- InGaNSb (Pmn2$_{1}$): r2SCAN meta-GGA density of states N(E) averaged over approximately E$_{F}$ ± 0.2 eV 0.146 states/eV per atom
- RbKSb2S4 (#5), (100)-oriented surface, 7.6 Å film: HISS electron affinity 1.97 eV
- Ga$_{3}$PAs$_{2}$ (C222), substitutional Sn impurity at the Ga site (next to 2 As and 2 P), 8.33% Sn: r2SCAN meta-GGA a 5.667 Å, b-axis length 16.87 Å, cell length c 5.671 Å, average bond length at the dopant site (4 nearest neighbors) 2.589 Å, change in cell volume per atom 3.252 %
- CdGeAsP (I212121): r2SCAN meta-GGA average distance from As to its 4 nearest neighbors 2.533 Å
- CaWO$_{4}$ (I4$_{1}$/a), substitutional Hf impurity at the Ca site, 25% Hf: PBEsol+SOC (remark: doubtful: the moment doesn't fit the electron count, so bands are partly filled on this k-mesh) net spin magnetization integrated over the cell 1.055 μB, maximum local spin moment 0.667 μB, largest single-atom μ$_{orb}$ (magnitude) 0.082 μB
- Cu2ZnGeS2Se2 (Pmn21), (110) surface, 10.0 Å film: HSE12s ionization potential (IP) 5.80 eV
- YRu$_{6}$P$_{4}$ (P$\bar{6}$m2): MS2 (remark: doubtful: the average over energy may be far from the value at the Fermi level itself, and can even change the other way) density of states N(E) averaged over approximately E$_{F}$ ± 0.4 eV 0.424 states/eV per atom
- Pb$_{3}$Se$_{2}$Te (P2/m), (110) facet, 7.6 Å film: r2SCAN meta-GGA ionization potential (IP) 5.03 eV
- Sr$_{3}$PdCu, slab model of the (010) surface, about 8 Å thick (on the ordered crystal's own axes), with Ba for the outermost Sr: optB88-vdW density of states N(E) averaged over approximately E$_{F}$ ± 0.2 eV 0.765 states/eV per atom
- GaAl$_{3}$N$_{4}$ (P$\bar{4}$m2), substitutional Zn impurity at the Al site (site 2 of 2), 1 in 24: HSE06 hybrid DFT theoretical largest energy gap near the Fermi level 3.815 eV, theoretical E$_{gap}$ (HOMO-LUMO) 0.199 eV, net spin magnetization integrated over the cell 1 μB, maximum local spin moment 0.163 μB; vs measured: Al0.75Ga0.25N (alloy, wurtzite, P63mc): band gap 5.25 eV (film, 300 K, deep-UV photoluminescence)
- H6InGaN2F6 (Cm): SevenNet-l3i5 (machine-learned potential) E$_{form}$ -1.56 eV atom⁻¹
- PtPd$_{3}$Te$_{8}$ (P$\bar{3}$m1), substitutional In impurity at the Pd site (site 2 of 2), 1 in 9: AM05 (remark: doubtful: it includes the strain energy of another functional's geometry) substitution energy E$_{sub}$ 0.69 eV
- MnAlSi (Pnma): PET-OMat-S (machine-learned potential) bulk modulus B 183 GPa
- CrB-type ZrSi, substitutional Cd impurity at the Zr site, 8.33% Cd: vdW-DF2 density of states N(E) averaged over approximately E$_{F}$ ± 0.4 eV 0.453 states/eV per atom
- CaIrGa$_{6}$ (P4/mmm): HSE06 hybrid DFT density of states N(E) averaged over approximately E$_{F}$ ± 0.4 eV 0.263 states/eV per atom
- Hf$_{3}$ZrS$_{6}$Se$_{2}$ (P3m1): HSE06+D3(BJ) theoretical largest energy gap near the Fermi level 1.211 eV, theoretical E$_{gap}$ (HOMO-LUMO) 1.211 eV
- Zn$_{5}$SSe$_{2}$Te$_{2}$ (Cm), (010) facet, 4.1 Å film: SOGGA electron affinity 3.14 eV
- thortveitite-type Sc$_{2}$Ge$_{2}$O$_{7}$, substitutional Ru impurity at the Ge site, 1 in 6: HSE06 hybrid DFT theoretical largest energy gap near the Fermi level 2.805 eV, theoretical E$_{gap}$ (HOMO-LUMO) 2.805 eV
- Cr5WOs2S8 (P1): r2SCAN meta-GGA bulk modulus B 147 GPa
- Pt$_{2}$NiGe$_{4}$ (R$\bar{3}$m), (11$\bar{2}$0) facet, 7.8 Å film: HSE06 hybrid DFT density of states N(E) averaged over approximately E$_{F}$ ± 0.2 eV 0.338 states/eV per atom
- SrCaNI (R3m), neutral Ca self-interstitial, 28-atom cell, from the pure elements: SOGGA (remark: doubtful: it includes the strain energy of another functional's geometry) ΔE$_{f}$ 3.45 eV
- CuAu$_{5}$Sn$_{4}$, slab model of the (110) surface, about 12 Å thick, with In for the outermost Sn: vdW-DF2 density of states N(E) averaged over approximately E$_{F}$ ± 0.2 eV 0.399 states/eV per atom
- Y$_{2}$RuCo (Fm$\bar{3}$m), (110) facet, 14.1 Å film: HSE12s (remark: doubtful: it includes the strain energy of another functional's geometry) γ$_{surf}$ 1.71 J m⁻²
- FeCr2S4 (C2/m), (010) surface, 7.8 Å film: SCAN+rVV10 (remark: doubtful) work function Φ 5.20 eV
- Fe$_{4}$Pt$_{3}$Pd (P4/mmm), neutral H interstitial, 32-atom cell: DFT (PBEsol) density of states N(E) averaged over approximately E$_{F}$ ± 0.4 eV 0.736 states/eV per atom, electron spin polarization in an energy window around E$_{F}$ -35.13 %, net spin magnetization integrated over the cell 51.49 μB, maximum local spin moment 2.919 μB
- ZrTaNbN (P4/nmm): DFT (PBEsol) atomic volume 15.0 Å3/atom
- Hf$_{3}$Ir$_{2}$RhAl$_{3}$ (P$\bar{6}$2m), (10$\bar{1}$0) facet, 12.4 Å film: r2SCAN meta-GGA avg. NN distance r$_{NN}$ 2.611 Å, vertical distance between the film's topmost and bottommost nuclei 10.73 Å, shortest interatomic distance 2.513 Å
- Ti$_{6}$WO$_{12}$ (R$\bar{3}$): MACE-MPA-0 (machine-learned potential) elastic modulus C$_{44}$ 67.49 GPa, Poisson's ratio ν$_{H}$ in the Hill approximation 0.369, longitudinal sound speed in the polycrystalline material 6.806 km s⁻¹, S-wave velocity of the polycrystalline material 3.101 km s⁻¹, elastic-constant Debye temperature T$_{D}$ 472.0 K
- Ca$_{2}$CdO$_{3}$ (Immm), (001) facet, 15.0 Å film: r2SCAN+D3(BJ) γ$_{surf}$ 1.87 J m⁻²
- WMo2Al (P42/mmc): HSE06 hybrid DFT bulk modulus B 257 GPa
- ScZrAl (I4mm), (110) facet, 11.1 Å film: DFT-LDA (remark: doubtful: it includes the strain energy of another functional's geometry) γ$_{surf}$ 1.69 J m⁻²
- RbRuF$_{6}$, slab model of the (11$\bar{2}$0) surface, about 8 Å thick: HSE06 hybrid DFT total magnetic moment per atom 0.38 μB per atom